DFT results

Q: What does DFT (PBE) give for the KMnP(100) surface (space group P4/nmm) (7.6 Å film) (remark: not the ground state)?
A: The mean distance to the closest neighbouring atom is 2.588 Å, the slab thickness between the outermost nuclei is 5.931 Å and the minimum distance between any two atoms is 2.211 Å.

Task: estimate the DFT (PBE) result for a (110)-oriented surface of diamond (C) (6.3 Å film, hydrogen-capped).
Answer: VBM depth below vacuum 3.31 eV

Task: estimate the PBE+D3(BJ) result for NbMoSSe3 (space group P3m1).
Answer: lattice parameter along the a axis 3.321 Å and unit-cell parameter c 12.43 Å

Task: estimate the r2SCAN meta-GGA result for O substituting for N (site 2 of 3) in B6N5P (space group R3) (1 in 20).
Answer: lattice parameter along the a axis 4.618 Å, unit-cell parameter c 13.52 Å, mean dopant–neighbour distance over the 4 closest atoms 1.697 Å and change in average atomic volume 1.180 %

Q: What does DFT-LDA give for the TiCrC2(11-20) surface (space group R-3m) (8.8 Å film) (remark: doubtful)?
A: The electronic density of states near the Fermi level (within about 0.2 eV) is 0.461 states/eV per atom.

Task: estimate the optB86b-vdW result for the (100) surface of CoPtGeSi (space group Pmn21) (8.7 Å film) (remark: doubtful: it includes the strain energy of another functional's geometry).
Answer: surface energy γ 2.05 J/m²

Q: What does r2SCAN meta-GGA give for the (001) surface of NaCO2 (space group P21/c) (20.8 Å film)?
A: The mean distance to the closest neighbouring atom is 1.520 Å, the slab thickness between the outermost nuclei is 19.26 Å and the minimum distance between any two atoms is 1.231 Å.

Task: estimate the DFT (PBEsol) result for the ordered NbW0.5Mo1.5(010) surface (space group Cmm2) (4.5 Å film).
Answer: calculated band gap 0.00 eV

Q: What does PET-OMAD-S (machine-learned potential) give for ordered Al0.25Ga0.75Sb (space group P-43m)?
A: The formation energy per atom is -0.12 eV atom⁻¹.

Q: What does DFT (PBEsol) give for cubic Y2O3 (space group Ia-3) (remark: doubtful: it includes the strain energy of another functional's geometry)?
A: The formation energy per atom is -3.77 eV atom⁻¹.
Measurements on it find a formation enthalpy of -1905.3 kJ/mol, or -3.9494 eV/atom (298 K).

Task: estimate the DFT (PBEsol) result for BaSnO3 (space group Imma).
Answer: cell volume per atom 14.1 Å^3/atom
In the lab, BaSnO3 (Pm-3m) shows a volume of 13.87 Å³/atom (diffraction).

Task: estimate the DFT (PBE) result for cubic perovskite KNiF3 (space group Pm-3m).
Answer: maximum local spin moment 1.540 Bohr magnetons
As measured, it has an ordered moment of 1.9 μB (perovskite, for Ni, neutron diffraction).

Q: What does AM05 give for the RuFe2Ni(110) surface (space group P4/mmm) (4.2 Å film)?
A: The calculated band gap is 0.00 eV.

Q: What does r2SCAN meta-GGA give for a neutral Ag vacancy (next to 8 Ag and 4 Zn) in MgAg6Zn (space group P4/mmm) (32-atom cell, from the pure elements)?
A: The E_f is 0.64 eV.

Task: estimate the r2SCAN+SOC result for the OsRhAl2(110) surface (space group Fm-3m) (8.4 Å film).
Answer: electronic density of states near the Fermi level (within about 0.2 eV) 0.491 states/eV per atom

Q: What does DFT (PBEsol) give for Cs2Pb2Br3Cl3 (space group Fmmm)?
A: The mass per unit volume is 4.509 g/cm^3, the mean distance to the closest neighbouring atom is 3.084 Å, the lattice parameter along the a axis is 11.19 Å, the unit-cell parameter b is 11.48 Å, the unit-cell parameter c is 11.76 Å and the average distance from Br to its 2 nearest neighbors is 2.939 Å.